Simulation summary

Compound  Space group  System  Functional  Remark  Result  measured
MgBaS2  R-3m, rhombohedral  -  MACE-MPA-0 (machine-learned potential)  -  single-crystal elastic constant C44 28.80 GPa; Hill-averaged Poisson ratio 0.329; aggregate compressional wave velocity V_P 4.633 km/s; polycrystalline transverse sound velocity 2.341 km/s; elastic-constant Debye temperature T_D 266.3 K  -
Ni2CoPtSi4  Pm, monoclinic  -  revPBE  -  density of states within about 0.2 eV of the Fermi energy 0.317 states/eV per atom  -
FeSe2  P63/mmc, hexagonal  -  PBE+D3(BJ)  -  density of states within about 0.2 eV of the Fermi energy 0.547 states/eV per atom; spin polarization near the Fermi level 9.95 %; Hill shear modulus 23.95 GPa; modulus of elasticity (Hill average) 61.81 GPa; maximum local spin moment 1.873 μB; energy relative to the Pnnm phase 207.7 meV/atom  -
Ruddlesden-Popper Sr2TiO4  I4/mmm  -  CHGNet 0.3.0 (machine-learned potential)  -  cell volume per atom 14.0 Å³/atom  volume = 13.58 Å³/atom (diffraction)
MoW3Se4Te4  Pmm2, orthorhombic  [001] axis strained by -3%, remaining dimensions unchanged  PBE+D3(BJ)  -  strain energy per atom 11.04 meV/atom; uniaxial stress (+ tensile, − compressive) -5.337 GPa  -
MnNi  R-3m, rhombohedral  (0001) biaxial strain, ε = -3%  DFT (LDA)  -  out-of-plane strain ε_⊥ for the (0001) orientation 1.702 %  -
LaTaTe  P4/nmm  at 8 GPa  DFT-PBE  -  calculated band gap 0.00 eV  -
GaAgPtMn  F-43m, cubic  -  r²SCAN+rVV10  -  magnetic moment per atom 1.04 Bohr magnetons per atom  -
Zn3MgHg2Se6  Cm, monoclinic  -  DFT-PBE  -  electron effective mass m* 0.06 m_e  -
FeCoSe2  P-4m2, tetragonal  -  rev-vdW-DF2  -  heat of formation -0.30 eV per atom  -
Si2CGe  P-4m2, tetragonal  -  GFN1-xTB (tight binding)  without LO-TO splitting  highest phonon wavenumber at q = 0 (without LO–TO splitting) 491 cm-1  -
LiNbO3-type SnMgO3  -  [0001] axis strained by -3%, remaining dimensions unchanged  rigid-ion Morse (force field)  without LO-TO splitting  highest phonon wavenumber at q = 0 (without LO–TO splitting) 831 cm-1  -
Al2GaScN4  P-42m, tetragonal  -  DFT-PBEsol  -  bulk modulus K 180 GPa  -
AlNiPtCo  Pmmm, orthorhombic  -  PET-OMat-S (machine-learned potential)  -  heat of formation -0.47 eV per atom  -
HfMgO3  Pm-3m, cubic  -  DFT-PBE  -  calculated band gap 0.75 eV  -
ScCo4Si2  P42/mnm  -  DFT-PBE  -  a-axis lattice constant 6.972 angstrom; cell parameter along the c axis 3.592 angstrom  -